formula	space group	case	theory	remark	top zone-centre optical mode [cm-1]	experiment
SnOS	P3m1	on the lattice of PtOS	vdW-DF	without LO-TO splitting	412	-
GaBP2	P-4m2	on the lattice of InBP2	PBEsol	without LO-TO splitting	595	-
GaAlAsSb	P3m1	+0.8% biaxial strain in the (0001) plane	PET-OMat-S (machine-learned potential)	without LO-TO splitting	305	-
Li2O	Fm-3m	-	SevenNet-l3i5 (machine-learned potential)	without LO-TO splitting	499	highest zone-centre phonon = 520 cm⁻¹ (antifluorite, powder, Raman spectroscopy)
LaRuFe2O6	R3	-	SevenNet-l3i5 (machine-learned potential)	without LO-TO splitting	514	-
ZnSiTe3	-	two-dimensional structure	MACE-MPA-0 (machine-learned potential)	without LO-TO splitting	260	-
Mn3S4	Fd-3m	-	PET-OMat-S (machine-learned potential)	not the ground state; without LO-TO splitting	334	-
Ga2TeS	R-3m	-	PET-OMat-S (machine-learned potential)	without LO-TO splitting	142	-
InScAl2N4	P3m1	-	PBE	without LO-TO splitting	770	-
GaAlP2	P3m1	+1.6% uniaxial strain along [0001], other dimensions held	PBE	without LO-TO splitting	419	-
ScInN2	R-3m	+1.2% biaxial strain in the (0001) plane	PET-OMAD-S (machine-learned potential)	without LO-TO splitting	556	-
Rb2InAlSe4	I-42m	-	PBEsol	without LO-TO splitting	346	-